DFT results

DFT-r2SCAN predicts that In2WN4 (indium tungsten nitride) [R-3] has a mass density of 6.66 g cm⁻³ and a cohesive energy E_c of 4.76 eV per atom.
DFT (LDA) predicts that Ti2RuCu2 intermetallic [I4/mmm] has a G of 82 GPa and a Young's modulus E of 218 GPa.
r2SCANh gives Ta4Al2YCaO12 [Pmmm] a cell volume per atom of 11.4 Å³/atom.
r2SCAN+U gives Mn3WO6 (manganese tungsten oxide) [R3] a heat of formation of -2.13 eV per atom.
r2SCAN+U+rVV10 gives CrTiF8 (chromium titanium fluoride) [P-1] a mass density of 3.26 g cm⁻³ and a decomposition energy ΔE_d (compound minus competing phases) of 6 meV/atom.
DFT-HSE06 predicts that Sr2MnRuO6 (strontium manganese ruthenium oxide) [P2/c] has a cell volume per atom of 11.6 Å³/atom.
r2SCAN+rVV10 gives Au2MoS4 [P63/mmc] a heat of formation of -0.20 eV per atom.
DFT-r2SCAN predicts that LiNiPd2 [P4/mmm] has a mass density of 8.82 g cm⁻³, a decomposition energy ΔE_d (compound minus competing phases) of 86 meV/atom, a cohesive energy E_c of 3.78 eV per atom and a density of states at the Fermi level of 0.43 per eV per atom.
DFT-r2SCAN gives Pd2HfO5 (palladium hafnium oxide) [P2/m] (no spin) a heat of formation of -1.68 eV per atom.
r2SCAN+rVV10 predicts that Cd2AsSe4F [P21/m] has a mass density of 5.02 g cm⁻³, a decomposition energy ΔE_d (compound minus competing phases) of 98 meV/atom and a cohesive energy E_c of 2.87 eV per atom.
r2SCAN+rVV10 predicts that 2H-tungsten diselenide has a heat of formation of -0.61 eV per atom. In the lab, it shows a formation enthalpy of -190 kJ/mol, or -0.64 eV per atom (at 298 K).
DFT-PBEsol gives ScTi14FeC15H [I-4m2] a cell volume per atom of 9.9 Å³/atom.